DFT results

* InSe, two-dimensional crystal: GGA-PBEsol electron affinity 4.36 eV
* Bi3Fe2NiS8 [R3m]: PET-OMat-S (machine-learned potential) volume 22.4 Å³/atom
* CdI2-type PtSe₂: LAK density of states within about 0.4 eV of the Fermi level 0.172 states/eV per atom
* KNaSiAs₂ [C2, No. 5]: GGA-PBE volume 27.9 Å³/atom
* WGeSi, (100) surface slab, approximately 8 Å thick: GGA-PBEsol density of states within about 0.2 eV of the Fermi level 0.547 states/eV per atom
* ordered Hf₀.₂₅Zr₀.₇₅N [C2/m, No. 12]: GGA-PBEsol density of states within about 0.4 eV of the Fermi level 0.322 states/eV per atom
* 4H-SnS₂, two-dimensional crystal, 3L: PBE0@PBE electron affinity 4.76 eV; vs observed: SnS2 (P-3m1): electron affinity = 4.16 eV (single crystal, 300 K, slight surface contamination, possible band bending, XPS and IPES)
* CuAlPBr [R3m, No. 160]: MACE-MPA-0 (machine-learned potential) (remark: doubtful: it includes the strain energy of another functional's geometry) energy of formation -0.17 eV/atom
* ordered Mg₀.₅Cd₀.₅O (110) [P4/mmm, No. 123], 9.2 Å thin film: HSE06@PBE theoretical band gap 1.82 eV
* Sb₂Te₃ (010) [Immm, No. 71], 12.5 Å thin film: PBE+D3(BJ) theoretical band gap 0.00 eV; vs observed: bulk Sb2Te3 (rhombohedral tetradymite-type, R-3m): band gap = 0.24 eV (300 K, tunnelling spectroscopy)
* WMoGeSi3 [Cm], Ga substituting for Ge, 16.7% Ga: r²SCAN density of states within about 0.4 eV of the Fermi level 0.178 states/eV per atom
* C40 NbSi₂ (0001), 8.8 Å thin film: r²SCAN density of states within about 0.2 eV of the Fermi level 0.721 states/eV per atom
* TiHfCN (11-20) [R3m, No. 160], 4.7 Å thin film: GGA-PBEsol surface energy 3.53 J/m2
* L11 PtCu (11-20), 4.1 Å thin film: MEAM (force field) surface energy 1.86 J/m2
* Al₂NP [R3m, No. 160]: SevenNet-l3i5+D3(BJ) (machine-learned potential) energy of formation -0.76 eV/atom
* WSSe [Cm, No. 8], two-dimensional crystal, 2L: PBE+D3(BJ) mean distance to the nearest neighbour 2.449 Å, height between the outermost atoms 9.720 Å, mean spacing of the layers 6.277 Å
* TaMoCN (11-20) [P-6m2, No. 187], 5.8 Å thin film: r²SCAN work function 3.86 eV
* cubic K2PtBr6 [Fm-3m], (111) surface, 18.3 Å film: HSE06@PBE ionization energy 7.03 eV
* Sr₂HfTiO₆ [I4/m, No. 87]: SevenNet-l3i5 (machine-learned potential) volume 13.1 Å³/atom
* NbSiC₂ (10-10) [P6₃mc, No. 186], 13.9 Å thin film: GGA-PBEsol surface energy 1.58 J/m2
* In4AlGaAs6 [C222]: HSE06 theoretical band gap 0.58 eV
* rock-salt SnSb [Fm-3m]: GGA-PBEsol lattice constant a 6.090 Å; vs observed: a = 6.142 Å (cubic B1)
* AlB₂N₃ [I-4m2, No. 119]: r2SCAN+rVV10 theoretical band gap 3.78 eV
* ordered Sn₀.₅Si₀.₅O₂ (010) [Cmmm, No. 65], 6.5 Å thin film: GGA-PBE ionization energy 7.51 eV
* ordered AlP₀.₅As₀.₅ [R3m, No. 160], neutral V(Al) (next to 3 As and 1 P), +1% equibiaxial strain in (0001) ∥ cubic {111}, supercell size: 64 atoms: GGA-PBEsol (remark: doubtful: the moment doesn't fit the electron count, so bands are partly filled on this k-mesh) net spin moment of the cell 1.498 μB, largest spin moment on one atom 0.186 μB
* YTaMoW3 [R3m]: GGA-PBE density of states within about 0.4 eV of the Fermi level 0.513 states/eV per atom, energy of mixing from YTaW4 and YTaMo4 in the F-43m structure 2.813 meV/atom
* GeSSe [P-3m1], In substituting for Ge (next to 6 Se), 12.5% In: r2SCAN+D3(BJ) density of states within about 0.4 eV of the Fermi level 0.194 states/eV per atom
* CdSnF₆ [R-3, No. 148], Bi(Sn), (0001)-oriented, in-plane biaxial strain of +3%, 1 of 4 sites doped: GGA-PBE lattice constant a 5.812 Å, lattice constant c 14.70 Å, mean distance from the doped site to its 6 nearest neighbours 2.156 Å, change in volume per atom 1.556 %
* ZrGe₅N₈ [R-3m, No. 166], neutral Zr(Ge) (4-fold site), supercell of 28 atoms: AM05 theoretical widest gap near the Fermi level 1.598 eV, theoretical gap between filled and empty levels 1.598 eV
* GdC₂ (110) [I4/mmm, No. 139], 7.8 Å thin film: r2SCAN+rVV10 (remark: not the ground state) theoretical band gap 0.00 eV
* WC-type TaN, Bi(Ta), substitution level 1/18: r²SCAN substitution energy 7.32 eV
* zinc-blende AlP [F-43m], (110) surface, 7.7 Å film: SCAN (remark: doubtful: it includes the strain energy of another functional's geometry) surface energy 1.06 J/m2